Calculations on orthorhombic PbZrO₃ [Amm2] ((001) plane strained biaxially by +2%) with PBEsol yield a volume per atom of 15 Å³/atom. In experiments on unstrained PbZrO3 (Amm2), the volume is 14.36 Å³/atom (diffraction).
Calculations on brannerite-type CuV₂O₆ [C2/m] with SevenNet-0 (machine-learned potential) (remark: not the ground state) yield a volume per atom of 13 Å³/atom.
With PBE, we obtain for monoclinic GeSi₃O₈ [C2/m] a volume per atom of 8 Å³/atom.
Calculations on AuZn3 [Pm-3m] with PBEsol yield a volume per atom of 15 Å³/atom. In the lab, AuZn3 (Pm-3n) shows a volume of 15.43 Å³/atom (diffraction).